At the DFT-PBEsol level, PdNiGeSi (#25) shows a bulk modulus of 163 GPa.

At the DFT-r2SCAN level, C-site N (site 2 of 2) in Zr₃Ta₃Al₂C₄ (#164) (8.33% N substitution) shows a density of states within about 0.4 eV of the Fermi level of 0.305 states/eV per atom.

At the WC level, MnCo(112̄0) (#187) (4.9 Å thick) (remark: doubtful) shows a work function of 4.3 eV.

According to MACE-MPA-0 (machine-learned potential), VC (P-6m2) has a volume of 9 Å³/atom. Experiment gives VC (Fm-3m) a volume of 9.14 Å³/atom (diffraction).

At the HSE06+D3(BJ) level, B6P (R-3m) shows a calculated widest gap near the Fermi level of 3.223 eV and a calculated gap between filled and empty levels of 3.223 eV. Measurements on it find a band gap of 3.3 eV (boron carbide type, 300 K, indirect, E perpendicular to c, optical absorption).

At the DFT-PBEsol level, Ti₂GeSi₃(100) (#5) (8.4 Å thick) shows a work function of 4.3 eV.

At the DFT-r2SCAN level, a two-dimensional (2D) nanosheet of theophrastite (H₂NiO₂) (3-layer stack) shows a net moment of 0.4 μB/atom.

According to DFT-PBEsol, a neutral S-site vacancy in Mn₂SSe (#166) (28-site supercell) has a net spin moment of the cell of 0.000 μB and a largest spin moment on one atom of 3.927 μB.